{"compound": "TlAlF4", "space_group": "I4/mcm", "system": "germanium on the aluminum site (Ge_Al), 1 in 4", "method": "DFT (PBE)", "calculated width of the largest electronic gap close to E_F [eV]": 2.486, "calculated E_gap (HOMO-LUMO) [eV]": 0.254}
{"compound": "HfSn2GeO8", "space_group": "Pm", "method": "HSE06@PBE", "calculated width of the largest electronic gap close to E_F [eV]": 2.936, "calculated E_gap (HOMO-LUMO) [eV]": 2.936}
{"compound": "W3MoS8", "space_group": "Imm2", "method": "PBE+D3(BJ)", "calculated width of the largest electronic gap close to E_F [eV]": 0.849, "calculated E_gap (HOMO-LUMO) [eV]": 0.849, "observed": "Mo0.25W0.75S2 (alloy, P63/mmc): optical gap 1.9 eV (1 layer, reflectance contrast at room temperature)"}
{"compound": "Al2SeS", "space_group": "P-6m2", "method": "HSEsol", "calculated width of the largest electronic gap close to E_F [eV]": 1.812, "calculated E_gap (HOMO-LUMO) [eV]": 1.812}
{"compound": "Mg2GeSiO6", "space_group": "R3", "system": "neutral magnesium antisite on the germanium site (Mg_Ge), 40-atom cell", "method": "mBJ", "calculated width of the largest electronic gap close to E_F [eV]": 5.858, "calculated E_gap (HOMO-LUMO) [eV]": 0.101}
{"compound": "Ga3AlN4", "space_group": "P3m1", "method": "PBE+D3(BJ)", "calculated width of the largest electronic gap close to E_F [eV]": 2.463, "calculated E_gap (HOMO-LUMO) [eV]": 2.463, "observed": "Ga3AlN4 (alloy, P63mc): band gap 3.95 eV (film, 106 nm, 300 K, spectroscopic ellipsometry)"}
{"compound": "diamond cubic Si", "space_group": "Fd-3m", "system": "substitutional carbon (C_Si), 1 in 54", "method": "HSE06@PBE", "calculated width of the largest electronic gap close to E_F [eV]": 1.047, "calculated E_gap (HOMO-LUMO) [eV]": 1.047, "observed": "undoped Si (diamond structure, Fd-3m): band gap 1.12 eV"}
{"compound": "Zr2S3Se", "space_group": "P3m1", "method": "hybrid DFT (HSE06)", "calculated width of the largest electronic gap close to E_F [eV]": 1.171, "calculated E_gap (HOMO-LUMO) [eV]": 1.171}
{"compound": "rutile-type MnF2", "system": "neutral manganese monovacancy (V_Mn), 24-atom cell", "method": "PBE0", "remark": "doubtful", "calculated width of the largest electronic gap close to E_F [eV]": 1.375, "observed": "undoped MnF2 (rutile, P42/mnm): band gap 9.0 eV"}
{"compound": "Sn4Ge2SeTe5", "space_group": "P3m1", "system": "indium on the tin site (In_Sn) (site 1 of 4), 1 in 12", "method": "rev-vdW-DF2", "calculated width of the largest electronic gap close to E_F [eV]": 0.205, "calculated E_gap (HOMO-LUMO) [eV]": 0.000}
{"compound": "Ga2AlAs3", "space_group": "P3m1", "system": "neutral aluminum antisite on the gallium site (Al_Ga) (site 2 of 2), 24-atom cell", "method": "HSE06@PBE", "calculated width of the largest electronic gap close to E_F [eV]": 1.397, "calculated E_gap (HOMO-LUMO) [eV]": 1.397}
{"compound": "Sc3Al2N5", "space_group": "C2/m", "method": "PBE0", "calculated width of the largest electronic gap close to E_F [eV]": 2.428, "calculated E_gap (HOMO-LUMO) [eV]": 2.428}
{"compound": "W4Se7Te", "space_group": "P3m1", "method": "hybrid DFT (HSE06)", "calculated width of the largest electronic gap close to E_F [eV]": 1.264, "calculated E_gap (HOMO-LUMO) [eV]": 1.264}
{"compound": "galena (PbS)", "system": "chlorine on the sulfur site (Cl_S), 1 in 16", "method": "DFT (PBE)", "calculated width of the largest electronic gap close to E_F [eV]": 0.302, "calculated E_gap (HOMO-LUMO) [eV]": 0.000, "observed": "undoped PbS (NaCl type, Fm-3m): band gap 0.42 eV (300 K, direct)"}
{"compound": "WMoSe4", "space_group": "P-6m2", "system": "neutral molybdenum monovacancy (V_Mo), under +0.75% of biaxial strain in the (0001) plane, 24-atom cell", "method": "PBE+D3(BJ)", "calculated width of the largest electronic gap close to E_F [eV]": 0.228, "calculated E_gap (HOMO-LUMO) [eV]": 0.000, "observed": "Mo0.5W0.5Se2 (monolayer, P63/mmc): optical gap 1.57 eV (monolayer, 300 K, photoluminescence)"}
{"compound": "monoclinic LaTaO4", "system": "neutral interstitial copper (Cu_i), 24-atom cell", "method": "DFT (PBEsol)", "calculated width of the largest electronic gap close to E_F [eV]": 2.262, "calculated E_gap (HOMO-LUMO) [eV]": 0.000}